First-principles data

Crystal & Space group & Case & Method & Remark & Total (electronic + ionic) dielectric constant & observed \\
\hline
GaAl3P4 & Pmm2 & (100) plane strained biaxially by +1.5% & DFT (PBEsol) & - & 11.3 & - \\
LaSeF & P63/mmc & +2% (0001) biaxial strain, out-of-plane dimension fixed & DFT (PBEsol) & - & 21.8 & - \\
CsLiHgTe2 & I-4m2 & - & DFT (r2SCAN) & doubtful & 13.4 & - \\
BaZn2O3 & Immm & - & DFT (PBEsol) & - & 26.8 & - \\
Cs2UO4 & I4/mmm & (001) plane strained biaxially by +2.25% & DFT (PBEsol) & - & 14.8 & - \\
Cu2AlInO4 & R-3m & - & DFT (PBEsol) & doubtful & 9.7 & - \\
ZnV2O6 & Amm2 & - & DFT (PBEsol) & - & 15.3 & ZnV2O6 (C2/m): static permittivity = 14.6 (polycrystal, microwave dielectric measurement) \\
InGaCdO4 & R3m & - & DFT (PBEsol) & doubtful & 11.9 & - \\
Li2CN2 & I4/mmm & (001) plane strained biaxially by -0.5% & DFT (PBEsol) & - & 5.2 & - \\
SnMg2F6 & P-62m & -0.5% uniaxial strain along [0001] & DFT (PBEsol) & - & 13.0 & - \\
Mg3Al2S6 & R3 & - & DFT (PBEsol) & - & 7.3 & - \\
K2MgH4 & I4/mmm & - & DFT (PBEsol) & - & 7.7 & - \\